First-principles data

Calculations on Cl replacing S in a sheet of GeSSe (on 1 of 12 sublattice sites) with PBEsol (remark: doubtful) yield a work function of 5.89 eV. With PBEsol, we obtain for the (1 1 1) surface of L12 PtFe3 (No. 221) (8.6 Å thick film) a work function of 4.78 eV. With PBE, we obtain for the (0 0 1) surface of B1 titanium monocarbide (12.9 Å thick film) a work function of 4.53 eV. In experiments on it, the work function is 3.8 eV ((001) face, experiment quoted from Oshima et al.). With LDA, we obtain for a freestanding sheet of NbWTe4 (No. 31) (4 layers thick) a work function of 5.04 eV. With PBE, we obtain for the (1 0 1) surface of CoNiSi4 (No. 123) (6.2 Å thick film) a work function of 4.99 eV. With PBEsol, we obtain for the (0 1 0) surface of C54 titanium disilicide (6.1 Å thick film) a work function of 4.74 eV. As measured, TiSi2 (Fddd) has a work function of 4.53 eV (photoemission in ultrahigh vacuum). Calculations on the (0001) surface of Sr3CrN3 (No. 176) (13.1 Å thick film) with PBE (remark: doubtful) yield a work function of 2.53 eV. With PBEsol, we obtain for the (1 1 0) surface of niobium arsenide (No. 109) (7.3 Å thick film) a work function of 4.12 eV. Calculations on the (11-20) surface of LiIr (No. 187) (6.6 Å thick film) with RPBE yield a work function of 3.44 eV. With PBEsol, we obtain for the (11-20) surface of TiTaC2 (No. 166) (9.3 Å thick film) a work function of 4.07 eV. Calculations on the (0 1 0) surface of IrPtSi2 (No. 26) (12.2 Å thick film) with PBE yield a work function of 4.68 eV. With rev-vdW-DF2, we obtain for the (0 1 0) surface of TiGeSi (No. 43) (10.8 Å thick film) a work function of 4.22 eV. Calculations on the (0 1 0) surface of AgCu2Sn (No. 11) (9.0 Å thick film) with PBE yield a work function of 4.48 eV. With PBE+D3(BJ), we obtain for a freestanding sheet of Hg2PI (No. 160) (2 layers thick) (remark: doubtful) a work function of 3.70 eV. Calculations on a (100) film of SnSi (about 11 Å thick, with Al for the outermost Si) with PBE+rVV10L yield a work function of 4.24 eV. With PBEsol, we obtain for the (10-11) surface of PtTe (No. 166) (6.8 Å thick film) a work function of 4.35 eV. Calculations on the (1 1 0) surface of TiTaNbC3 (No. 107) (6.7 Å thick film) with PBEsol yield a work function of 3.67 eV. Calculations on the (0 1 0) surface of TaW (No. 65) (9.2 Å thick film) with WC yield a work function of 4.84 eV. With PBEsol, we obtain for the (10-10) surface of hafnium monosilicide (No. 194) (9.6 Å thick film) a work function of 4.51 eV. With r²SCAN, we obtain for the (1 1 0) surface of B2 nickel monoaluminide (No. 221) (8.2 Å thick film) a work function of 4.86 eV. Experimentally, the (110) surface of NiAl (Pm-3m) has a work function of 4.81 eV (CsCl structure (B2), (110) face, photoemission low-energy cutoff). With PBE, we obtain for the (11-20) surface of TiNbCN (No. 160) (4.6 Å thick film) a work function of 3.56 eV. With PBE, we obtain for the (110) surface of RuIrCo3 (I4mm) (7.4 Å film) a work function of 4.71 eV. Calculations on the (0 0 1) surface of FeB-type manganese monoboride (8.1 Å thick film) with PBE yield a work function of 4.80 eV. Calculations on the (001) surface of rock-salt HfN (Fm-3m) (4.5 Å film) with PBEsol yield a work function of 2.88 eV. When HfN (Fm-3m) is measured, the work function is 3.7 eV. Calculations on the (110) surface of PdSn4 (Ccce) (5.6 Å film) with r²SCAN yield a work function of 4.50 eV. With PBE, we obtain for the (1 0 0) surface of ZrGa3 (No. 139) (3.9 Å thick film) a work function of 3.87 eV. Calculations on the (110) surface of Hf2RuNi (P4/mmm) (6.8 Å film) with PBE yield a work function of 4.13 eV. Calculations on the (1 1 0) surface of VNiSi (No. 216) (9.6 Å thick film) with PBE yield a work function of 4.43 eV. With PBEsol, we obtain for the (100) surface of Mn2Sb (P4/nmm) (9.7 Å film) (remark: not the ground state) a work function of 4.27 eV. With optB88-vdW, we obtain for a freestanding sheet of niobium dioxide a work function of 7.57 eV. Calculations on the (010) surface of W2Si3Ge (Amm2) (4.6 Å film) with PBEsol yield a work function of 4.67 eV. With LDA, we obtain for the (110) surface of AgCuAl2 (Pmmm) (8.2 Å film) a work function of 4.48 eV.